Computed values

## ZrBrCl in Pm, monoclinic
r²SCAN+rVV10 results
net magnetization: 0.00 μ_B/atom

## Ca2Pd2Ge in Fdd2, orthorhombic
DFT (r2SCAN) results
density: 5.67 g/cc
energy relative to competing phases: -17 meV/atom
crystal binding energy relative to isolated atoms: 4.07 eV per atom
D(EF): 0.23 per eV per atom

## KAu5 in P6/mmm, hexagonal
r²SCAN+rVV10 results
current spin polarization (I_maj − I_min)/(I_maj + I_min): 0.0 %
Fermi velocity (RMS average): 10.80 10⁵ m/s
smallest principal value of the plasma frequency tensor: 5.04 eV
resistivity–MFP product: 17.3 10⁻¹⁶ Ω m²
resistivity times electron mean free path along the axis where the product is smallest: 12.7 10⁻¹⁶ Ω m²
resistivity times electron mean free path along the axis where the product is largest: 21.2 10⁻¹⁶ Ω m²

## BaTl2 in P63/mmc, hexagonal
r²SCAN+rVV10 results
density: 9.01 g/cc
energy relative to competing phases: -72 meV/atom
crystal binding energy relative to isolated atoms: 2.84 eV per atom
D(EF): 0.10 per eV per atom

## Ra2Pd2Tl in Immm, orthorhombic
DFT (r2SCAN) results
density: 9.49 g/cc
crystal binding energy relative to isolated atoms: 3.09 eV per atom
D(EF): 0.662 per eV per atom

## NaCu2S2 in R3m, rhombohedral, wavelength: 633, thickness: 10
r²SCAN, from the optical spectrum results
free-carrier plasma energy: 3.35 eV

## K2Li2SiSe4 in Ibam, orthorhombic
DFT (r2SCAN) results
formation energy per atom: -1.25 eV per atom

## BaSrH3 in Pm-3m
BEEF-vdW results
wavenumber of the lowest optical phonon at the Γ point: -230 1/cm
maximum zone-center phonon frequency without the nonanalytic correction: 1182 1/cm

## CsPb2Ta3O10 in Amm2, orthorhombic, gap: HSE06, wavelength: 589, thickness: 500
DFT (r2SCAN) results
calculated Kane energy EP of the lowest direct interband transition: 0.01 eV

## CaPdZn4 in P-6m2, hexagonal
DFT-PBEsol results
density: 6.71 g/cc
D(EF): 0.45 per eV per atom

## PbGeS2 in R-3m, rhombohedral
DFT (r2SCAN) results
density: 6.19 g/cc
energy relative to competing phases: 147 meV/atom
crystal binding energy relative to isolated atoms: 3.52 eV per atom

## KCuTe2 in P4/nmm, tetragonal
DFT (LDA) results
formation energy per atom: -0.47 eV per atom

## L10 CoPt in P4/mmm
DFT (r2SCAN) results
largest atomic magnetic moment: 2.20 Bohr magnetons
volume magnetization μ0M: 1.07 T
absolute DOS spin polarization at EF: 59 %
energetic preference for ferromagnetism over the lowest-lying alternative ordering: 25 meV per magnetic atom
lab value: ordered moment = 1.7 μB (for Co, on a powder), net moment = 1.2 μB/atom

## PbYCuS3 in Cmcm, orthorhombic
DD-r²SCANH with spin-orbit coupling results
calculated band gap: 2.15 eV

## LuCl3 in P63/mmc, hexagonal
an optimally tuned hybrid with spin-orbit coupling results
calculated band gap: 6.74 eV

## MnP-type RuP
DFT (r2SCAN) results
formation energy per atom: -0.63 eV per atom